DFT results

- V$_3$Se$_4$ (#12): LDA average volume per atom 17.1 Å^3/atom; vs experiment: volume = 18.24 Å³/atom (diffraction)